DFT results

When Sc₂YAl₂N₅ (R3m) (biaxial ε∥ = +3%, (0001) plane) is calculated with GGA-PBEsol, the cell volume per atom is 11.1 A^3/atom. We ran HSE on Be₂ZnCdSe₄ (Pc) and found that its cell volume per atom is 21.0 A^3/atom. When Sr₆HfO₈ (Fm3̄m) is calculated with GGA-PBEsol, the cell volume per atom is 17.0 A^3/atom. When HfPdSn (F-43m) at ambient pressure is measured, the volume is 20.83 Å³/atom (diffraction). When half-Heusler HfPdSn (under 1 GPa) is calculated with GGA-PBEsol, the cell volume per atom is 20.6 A^3/atom.